Calculated properties

At the DFT-PBE level, Ge2SbNbO6 (Amm2, orthorhombic) shows a theoretical minimum direct energy gap of 1.802 eV.
According to GW (G₀W₀@PBE), CdZnS2 (P3m1, trigonal) has a theoretical minimum direct energy gap of 2.268 eV.
According to HSE06@PBE, zirconium(IV) sulfide (P21/c, monoclinic) (+1.5% uniaxial strain along [001], other dimensions held) has a theoretical minimum direct energy gap of 1.895 eV.
According to DFT-PBE, In3GaP4 (Amm2) (+2.25% shear strain between [100] and [010]) has a theoretical minimum direct energy gap of 0.581 eV. When In0.75Ga0.25P (P63mc) is measured, the band gap is 1.6 eV (nanostructure, 10 K, photoluminescence assigned to band-to-band emission).
According to DFT-PBE, ScInGa2O6 (R3, rhombohedral) (+1.6% biaxial strain in the (0001) plane) has a theoretical minimum direct energy gap of 2.499 eV.
According to GW (G₀W₀@PBE), ScAlN2 (P4/mmm, tetragonal) (+3% shear strain between [100] and [001]) has a theoretical minimum direct energy gap of 1.711 eV.
At the DFT (LDA) level, Hf3ZrO8 (P-4m2, tetragonal) (-2.4% biaxial strain in the (001) plane) shows a theoretical minimum direct energy gap of 4.398 eV.
According to revPBE, hafnium titanate (I-4m2, tetragonal) (at 3 GPa) has a theoretical minimum direct energy gap of 2.478 eV.
According to DFT-HSE06, Cs2PbGeBr6 (Fm-3m, cubic) has a theoretical minimum direct energy gap of 1.450 eV.
At the r2SCAN+D3(BJ) level, Mo2S3Te (P3m1, trigonal) (-3% biaxial strain in the (0001) plane) shows a theoretical minimum direct energy gap of 1.247 eV.
According to DFT-PBEsol, AlInGa2O6 (Cm, monoclinic) has a theoretical minimum direct energy gap of 1.788 eV.
At the PBE0@PBE level, KLiTa2O6 (Pmm2, orthorhombic) shows a theoretical minimum direct energy gap of 4.812 eV.
According to RPBE, Li2TaNbO6 (P4/m) has a theoretical minimum direct energy gap of 2.422 eV.
According to DFT (LDA), CuPt-ordered InAlP2 (R3m, rhombohedral) has a theoretical minimum direct energy gap of 1.428 eV. When Al0.5In0.5P (alloy, F-43m) is measured, the smallest direct gap is 2.69 eV (film, 5 K).
At the DFT (LDA) level, MgSnO2 (P21/m) (on the lattice of CdSnO2) shows a theoretical minimum direct energy gap of 1.834 eV.
According to DFT-PBEsol, InGa2P3 (I-4m2) has a theoretical minimum direct energy gap of 1.141 eV.
At the GW (G₀W₀@PBE) level, LaTiSbO6 (P312, trigonal) shows a theoretical minimum direct energy gap of 4.733 eV.
According to DFT-r2SCAN, Ag6GeCrS8 (Pm, monoclinic) (+1% biaxial strain in the (010) plane) has a theoretical minimum direct energy gap of 0.552 eV.
At the DFT-PBEsol level, ZrSi3O8 (P3) (at 1.5 GPa) shows a theoretical minimum direct energy gap of 5.303 eV.
At the PBE0 level, tetragonal lead titanium oxide shows a theoretical minimum direct energy gap of 4.290 eV.
At the DFT-r2SCAN level, Ga4PAs3 (Amm2, orthorhombic) shows a theoretical minimum direct energy gap of 1.230 eV. In the lab, Ga4PAs3 (alloy, F-43m) shows a band gap of 1.72 eV (film, photoluminescence).
According to SCAN, zinc(II) oxide has a theoretical minimum direct energy gap of 1.092 eV. As measured, it has a band gap of 3.37 eV (powder, 10 K, photoluminescence).
According to r2SCANh, ScGaO3 (Pnma, orthorhombic) (+1.5% uniaxial strain along [001]) has a theoretical minimum direct energy gap of 5.563 eV.
According to HSE06@PBE, MgCdS2 (P3m1, trigonal) (+0.5% uniaxial strain along [1-100]) has a theoretical minimum direct energy gap of 2.819 eV.